Computed values

Task: estimate the GGA-PBEsol result for Sn2PbSi2 [R3m].
Answer: volume per atom 29 Å3/atom

Task: estimate the DFT-LDA result for ZrTiO₄ (zirconium titanate) [Cmmm] (under biaxial strain of +0.8% in the (100) plane).
Answer: volume per atom 11 Å3/atom

Task: estimate the rev-vdW-DF2 result for SnGe₇ [Amm2].
Answer: volume per atom 25 Å3/atom

Task: estimate the MACE-MPA-0 (machine-learned potential) result for brownmillerite-type In₂Sr₂O₅ (uniaxial [100] strain of +0.8%).
Answer: volume per atom 16 Å3/atom
Experiment gives unstrained In2Sr2O5 (Ima2) a volume of 15.46 Å³/atom (diffraction).

Task: estimate the GGA-PBEsol result for MgCd2 [C2/m].
Answer: volume per atom 21 Å3/atom

Task: estimate the GGA-PBE result for GaInAs₂ [R3̄m] (under biaxial strain of +0.8% in the (0001) plane).
Answer: volume per atom 22 Å3/atom

Q: What does MACE-MPA-0 (machine-learned potential) give for Ga₂InP₃ [C222₁]?
A: The volume per atom is 23 Å3/atom.

Task: estimate the PET-OMat-S (machine-learned potential) result for GeSiO₄ [P2₁] (under biaxial strain of -1.2% in the (100) plane).
Answer: volume per atom 15 Å3/atom

Q: What does MACE-MPA-0 (machine-learned potential) give for TaHfSi₂ [P4/mmm]?
A: The volume per atom is 18 Å3/atom.

Task: estimate the GGA-PBEsol result for AgSrSCl [P4/nmm].
Answer: volume per atom 22 Å3/atom

Q: What does PET-MAD-S 1.6 (machine-learned potential) give for CsKAgScCl6 [P4/nmm]?
A: The volume per atom is 28 Å3/atom.

Task: estimate the PET-OMAD-S (machine-learned potential) result for TiZrBa₂O₆ [P4/mmm] (P = 8 GPa).
Answer: volume per atom 13 Å3/atom

Q: What does PET-OMat-S (machine-learned potential) give for NiFeMn [I4mm] (uniaxial [001] strain of +2.25%) (remark: not the ground state)?
A: The volume per atom is 11 Å3/atom.

Q: What does MACE-MPA-0 (machine-learned potential) give for Hf₂CN [R3̄m] (under biaxial strain of +1% in the (0001) plane)?
A: The volume per atom is 12 Å3/atom.

Task: estimate the GGA-PBEsol result for SiGe [Pmma].
Answer: volume per atom 21 Å3/atom

Task: estimate the MACE-MPA-0 (machine-learned potential) result for Ni₅Pd₃CoFe₃ [Pmm2].
Answer: volume per atom 12 Å3/atom

Task: estimate the Stillinger-Weber (force field) result for CdZn4S5 [R3m] (+1.2% biaxial strain in the (10-10) plane).
Answer: volume per atom 21 Å3/atom

Task: estimate the GGA-PBE result for TaSbS₅ [I4mm].
Answer: volume per atom 38 Å3/atom

Task: estimate the DFT-LDA result for AlGa₂InS₆ [R3].
Answer: volume per atom 18 Å3/atom

Q: What does PBE+U give for NaCaNi2F7 [Imma]?
A: The volume per atom is 13 Å3/atom.

Task: estimate the MACE-MPA-0 (machine-learned potential) result for Ga6AlSb7 [Imm2] (+1% biaxial strain in the (001) plane).
Answer: volume per atom 30 Å3/atom

Task: estimate the PBE+D3(BJ) result for CdSbSe₃ [C2/m].
Answer: volume per atom 27 Å3/atom

Q: What does rSCAN give for Ti₂LaNaS₆ [Amm2]?
A: The volume per atom is 22 Å3/atom.

Q: What does GGA-PBE give for Lu₂BeP₂S [P6̄m2]?
A: The volume per atom is 24 Å3/atom.

Task: estimate the CHGNet 0.3.0 (machine-learned potential) result for monoclinic gadolinium oxide.
Answer: volume per atom 15 Å3/atom
As measured, Gd2O3 (Ia-3) has a volume of 15.80 Å³/atom (293 K, diffraction).

Q: What does PET-OMat-S (machine-learned potential) give for Pb₃Co₆TiSi₃ [P3m1]?
A: The volume per atom is 15 Å3/atom.

Task: estimate the WC result for PdCs₂F₆ [Fm3̄m] (uniaxial [111] strain of -2%).
Answer: volume per atom 19 Å3/atom
As measured, unstrained PdCs2F6 (Fm-3m) has a volume of 20.25 Å³/atom (diffraction).

Q: What does GGA-PBEsol give for Ga₄PAs₃ [Fmm2]?
A: The volume per atom is 22 Å3/atom.

Task: estimate the SevenNet-0 (machine-learned potential) result for Cu2CdO4 [I41/a].
Answer: volume per atom 11 Å3/atom

Q: What does SevenNet-l3i5+D3(BJ) (machine-learned potential) give for Nb₃Ta₃Br₁₆ [Cm] (under biaxial strain of -0.5% in the (001) plane)?
A: The volume per atom is 25 Å3/atom.

Task: estimate the GGA-PBEsol result for AlMn₃Mg₂S₈ [R3̄m].
Answer: volume per atom 17 Å3/atom

Task: estimate the MACE-MPA-0 (machine-learned potential) result for AgCo₄Rh [P6̄] (under biaxial strain of +1.5% in the (101̄0) plane).
Answer: volume per atom 13 Å3/atom